First-principles data

When half-Heusler LiCdN in F-43m is calculated with GGA-PBEsol, the volume is 12.5 Å³/atom. When ordered ZnS0.5Se0.5 in P-4m2, #115 (biaxial ε_∥ = +4.5%, (001) plane) is calculated with GGA-PBEsol, the lowest optical phonon at the zone centre (negative if imaginary) is 80.12 cm⁻¹. When unstrained GeO2 (P42/mnm) is measured, the volume is 9.26 Å³/atom (diffraction). When rutile germania (biaxial ε_∥ = +1%, (001) plane) is calculated with rigid-ion Morse (force field), the volume is 9.5 Å³/atom. As measured, C (P63/mmc) has a volume of 8.82 Å³/atom (diffraction). When graphite (carbon) in P6_3/mmc, #194 is calculated with GFN1-xTB (tight binding), the volume is 8.5 Å³/atom. When WHfSi in P3m1, #156 is calculated with r2SCAN meta-GGA, the bulk modulus is 161 GPa. We ran GGA-PBEsol on ordered Cd0.5Mg0.5Se in P3m1, #156 and found that its density is 4.497 g/cm³, its mean distance to the nearest neighbour is 2.592 Å, its lattice constant a is 4.265 Å, its lattice constant c is 6.905 Å and its mean distance from the Mg site to its 4 nearest neighbours is 2.579 Å. Measurements on unstrained ZrB2 (P6/mmm) find a resistivity of 9.2 μΩ cm (298 K). We ran r2SCAN meta-GGA on AlB2-type zirconium diboride (biaxial ε_∥ = -0.8%, (11-20) plane) and found that its phonon-limited resistivity at 300 K is 4.9 μΩ cm. When Rh3Cu in Pm-3m, #221 is calculated with rSCAN, the theoretical band gap is 0.00 eV. We ran GGA-PBE on scheelite SrWO4 in I41/a and found that its mean electron mass is 2.64 m_e. In experiments on Ga2Au (Fm-3m), the volume is 18.57 Å³/atom (diffraction). We ran GGA-PBE on Ga2Au in Fm-3m, #225 and found that its volume is 19.9 Å³/atom. Experiment gives unstrained SiC (3C, F-43m) a band gap of 2.36 eV (approximate). When 3C-silicon carbide in F-43m, #216 (uniaxial strain ε = +1% along [110]) is calculated with rSCAN, the theoretical band gap is 1.64 eV. Experimentally, unstrained BN (h-BN, P63/mmc) has a band gap of 5.97 eV (approximate). When w-BN in P63mc (+3% shear strain between [1-100] and [0001]) is calculated with GW (G₀W₀@PBE), the theoretical band gap is 6.69 eV.